In experiments on WCo3 (P63/mmc), the volume is 11.69 Å³/atom (diffraction). At the PET-OMat-S (machine-learned potential) level, D019 WCo₃ (P6₃/mmc, no. 194) shows a volume of 11.5 Å³/atom.

At the HSE level, Cu5 La1 (F-43m, no. 216) shows a bulk modulus of 89 GPa.

At the rev-vdW-DF2 level, F2 O1 V1 (Imm2, no. 44) (90° spin spiral) shows a largest spin moment on one atom of 1.026 μB and an energy relative to the parallel start of -0.405 meV per V atom.

At the DFT-LDA level, O5 Ta1 V1 (Pmc2₁, no. 26) (+4.5% (001) biaxial strain) shows an electron effective mass of 1.36 m_e.

At the HSE level, Hf12Te3S (P1) shows a calculated band gap of 0.00 eV.

At the DFT-LDA level, Fe1 Ga1 Mo1 (I4mm, no. 107) (remark: doubtful: it includes the strain energy of another functional's geometry) shows a formation energy of -0.15 eV/atom.

At the GGA-PBEsol level, Ni7 Pt1 (P4/mmm, no. 123) shows a density of 11.40 g/cm³, a mean distance to the nearest neighbour of 2.460 Å, a lattice constant a of 3.539 Å, a lattice constant c of 7.045 Å and a mean distance from the Ni site to its first shell of neighbours of 2.587 Å.

At the GGA-PBEsol level, Ag14 Co1 Rh1 (Cmmm, no. 65) shows a density of states within about 0.4 eV of the Fermi level of 0.542 states/eV per atom, a spin polarisation near the Fermi level of -35.42 % and a largest spin moment on one atom of 1.741 μB.